According to r2SCAN+SOC, SrPtGe3 [I4mm, tetragonal] (+3.6% [001] uniaxial strain) has a V/N of 20.8 Å³ per atom.
At the r2SCAN meta-GGA level, SrPtF [R-3m, rhombohedral] shows a V/N of 20.7 Å³ per atom.
At the BLYP level, Ag7P [Fm-3m, cubic] shows a V/N of 19.1 Å³ per atom.
According to DFT (PBEsol), AgAlO2 [I-42d, tetragonal] has a V/N of 12.5 Å³ per atom. Experiment gives AgAlO2 (P63/mmc) a volume of 11.09 Å³/atom (diffraction).
According to mBEEF, B2 NiMn [Pm-3m, cubic] has a V/N of 12.4 Å³ per atom. As measured, it has a volume of 13.23 Å³/atom (diffraction).
At the r2SCAN+D3(BJ) level, Ga4SiGe3O14 [R-3m] shows a V/N of 9.3 Å³ per atom.
According to SevenNet-0 (machine-learned potential), Ni2AgAl [Fmmm, orthorhombic] has a V/N of 13.1 Å³ per atom.
According to r2SCAN meta-GGA, InGa2Al3P6 [Pmm2] has a V/N of 21.2 Å³ per atom.
According to r2SCAN meta-GGA, ZnGeO3 [Amm2, orthorhombic] (+1% [010] uniaxial strain) has a V/N of 14.3 Å³ per atom.
According to SCAN, ordered WGe0.5Si1.5 [P4/mmm, tetragonal] has a V/N of 13.7 Å³ per atom.
According to WC, NaSc2BiO6 [R3, rhombohedral] (P = 8 GPa) has a V/N of 12.0 Å³ per atom.
According to AM05, Ti2RuZn [P4/mmm, tetragonal] has a V/N of 14.5 Å³ per atom.
At the HSE06 hybrid DFT level, Pd3Cu5 [Cmmm, orthorhombic] shows a V/N of 13.2 Å³ per atom.
At the GFN1-xTB (tight binding) level, NbS2 [R-3m, rhombohedral] shows a V/N of 16.1 Å³ per atom.
According to PBEsol+SOC, ordered Sn0.25Si0.75 [P-4m2, tetragonal] (P = 2 GPa) has a V/N of 22.8 Å³ per atom.
At the DFT-LDA level, ordered Ge0.75Sn0.25O2 [P2/m, monoclinic] shows a V/N of 9.8 Å³ per atom.